Simulation summary

Ni<sub>2</sub>SiO<sub>4</sub> (dinickel orthosilicate) (Pnma); r2SCAN meta-GGA; net spin moment 0.00 μB per atom
HBO2 (Pca21); HSE06 hybrid DFT; theoretical smallest direct gap 9.43 eV
Y<sub>2</sub>Cu<sub>2</sub>O<sub>5</sub> (P2<sub>1</sub>/m); r²SCAN+U; formation energy from the elements -2.50 eV per atom [experimental value: Y2Cu2O5 (Pna21): formation enthalpy = -2210 kJ/mol (powder, 298.15 K)]
CoMnAlO<sub>4</sub> (Imma); r²SCAN+U; density ρ 4.79 g/cc; energy relative to the most stable decomposition products 24 meV atom⁻¹
Ti<sub>2</sub>RuO<sub>6</sub> (Cmmm); r²SCAN+U; net spin moment 0.00 μB per atom
Fe<sub>4</sub>Co<sub>3</sub>Al (P4/mbm); r2SCAN meta-GGA; largest atomic magnetic moment 2.94 Bohr magnetons; magnetization 1.91 T; absolute spin polarisation at the Fermi level 28 %; E(lowest non-FM order) − E(FM) 185 meV per magnetic atom
Zr<sub>3</sub>Nb<sub>2</sub>Sn<sub>2</sub>Si (Cmcm); r2SCAN meta-GGA; largest atomic magnetic moment 0.17 Bohr magnetons; magnetization 0.05 T; absolute spin polarisation at the Fermi level 9 %; E(lowest non-FM order) − E(FM) 5.1 meV per magnetic atom
PrMn<sub>2</sub>Si<sub>2</sub> (103) (I4/mmm); r2SCAN meta-GGA; work function φ 3.69 eV
Fe<sub>3</sub>Si<sub>4</sub>B (I4/mcm); r2SCAN meta-GGA; smallest principal plasma frequency 1.42 eV; maximum plasma frequency over all directions 2.59 eV; plasma frequency along the a axis 2.59 eV; unscreened plasma frequency along b 2.59 eV; Drude plasma frequency for E ∥ c 1.42 eV; √⟨v_F²⟩ 2.92 10⁵ m/s
CsFeMoO<sub>5</sub> (P2<sub>1</sub>); HSE06 hybrid DFT; theoretical bandgap 4.19 eV
Co<sub>2</sub>HfSnO<sub>6</sub> (Pna2<sub>1</sub>); r²SCAN+U+rVV10; density ρ 7.13 g/cc; energy relative to the most stable decomposition products 76 meV atom⁻¹
ScPdB (P-62m); the RPA on formation and cohesion (on r²SCAN's orbitals); RPA atomization energy per atom 5.03 eV per atom; ACFDT-RPA formation energy -0.67 eV per atom
CuIn2GeO6 (Pnma); r²SCAN+rVV10; formation energy from the elements -1.67 eV per atom
Ir<sub>2</sub>WO<sub>7</sub> (P-1); r²SCAN+rVV10 (remark: the magnetic order is undecided); net spin moment 0.09 μB per atom
BeAl<sub>2</sub>Ge<sub>2</sub>As<sub>4</sub> (P-4); r²SCAN+rVV10; formation energy from the elements -0.36 eV per atom
Y<sub>2</sub>Fe<sub>4</sub>AlSi<sub>3</sub> (Amm2); r2SCAN meta-GGA; atomic volume 16.0 Å³ per atom